Calculations on O3 P1 Rb1 (P21/c) with MACE-MPA-0 (machine-learned potential) yield a volume of 18 Å³ per atom. In the lab, it shows a volume of 16.50 Å³/atom (diffraction).